Benchmark for CsHoSiS4 (P212121)

Volume. Calculations give 26.99 Å³/atom with DFT (r2SCAN) and 26.16 Å³/atom with r²SCAN+rVV10. Measurements give 26.58 Å³/atom (diffraction).